formula, space group, system, functional, remark, result, observed
Ba2AcLaO4I2, Pm, Amm2 order with 71% unlike pairs, HSE06 hybrid DFT, -, atomic volume 27.3 A^3/atom, -
ordered Zr₀.₇₅Ti₀.₂₅O₂, "P4̄3m, No. 215", "(001) biaxial strain, ε = -2.4%", MACE-MPA-0 (machine-learned potential), -, strain-induced change in total energy 15.85 meV per atom; mean in-plane stress (negative in compression) -9.444 GPa, -
InAl2As3, Imm2, -, r2SCAN meta-GGA, -, compression modulus 70 GPa, -
Ba₂Cu₄Sn₂SeS₅Te₂, "P1, No. 1", -, M06-SX, -, calculated VBM–CBM gap 1.88 eV, -
Cr₅Ru₃, "Cmmm, No. 65", cell parameters taken from Cr₅Fe₃, DFT-LDA, -, electronic density of states near the Fermi level (within about 0.2 eV) 0.974 states/eV per atom, -
In3Se4, R-3m, at 1 GPa, BEEF-vdW, -, calculated VBM–CBM gap 0.00 eV, "In3Se4 (phase not stated): optical gap = 0.55 eV (approximate, self-doped n-type)"
TiSn3SSe7, P3m1, -1.5% biaxial strain in the (0001) plane, r2SCAN+D3(BJ), -, atomic volume 24.4 A^3/atom, -
LiScSn₂O₆, "R3, No. 146", -, vdW-DF, doubtful, orientationally averaged effective hole mass (harmonic average) 5.271 m_0, -
V7Rh6, R-3m, -, SevenNet-0 (machine-learned potential), without LO-TO splitting, maximum zone-center phonon frequency (no LO-TO splitting) 371 cm^-1, -
ordered Mo₀.₇₅W₀.₂₅Se₂, "P6̄m2, No. 187", -, rMS-RPBEl, doubtful: it includes the strain energy of another functional's geometry, E_form -0.54 eV per atom, -
Mg₄HfZrFe₂Rh₈, "I4/mmm, No. 139", -, MS-B86bl, -, calculated VBM–CBM gap 0.00 eV, -
RuCo3Ni, R3m, -, DFT (PBEsol), -, ρ 10.04 g/cm^3; mean NN distance 2.458 Å; a 2.524 Å; c-axis length 30.26 Å; mean bond length between the Ni site and its 12 nearest neighbours 2.521 Å, -
Cd5Hg3S8, P3m1, -1.6% biaxial strain in the (11-20) plane, Stillinger-Weber (force field), -, strain-induced change in total energy 5.042 meV per atom; mean in-plane stress (negative in compression) -2.040 GPa, -
yttrium oxytungstate, "C2/m, No. 12", -, PET-OMat-S (machine-learned potential), -, atomic volume 13.5 A^3/atom, Y2WO6 (P212121): volume = 13.01 Å³/atom (diffraction)
Ca₂VO₄, "Pbam, No. 55", without spin polarization, r2SCAN meta-GGA, -, a 5.705 Å; b 9.299 Å; c-axis length 3.132 Å; ρ 3.899 g/cm^3; mean NN distance 2.042 Å, -
Na₂BaSrB₂O₆, "Cm, No. 8", "(100) biaxial strain, ε = +2%", HSE06 hybrid DFT, doubtful: two programs disagree under PBEsol, orientationally averaged effective hole mass (harmonic average) 2.358 m_0, -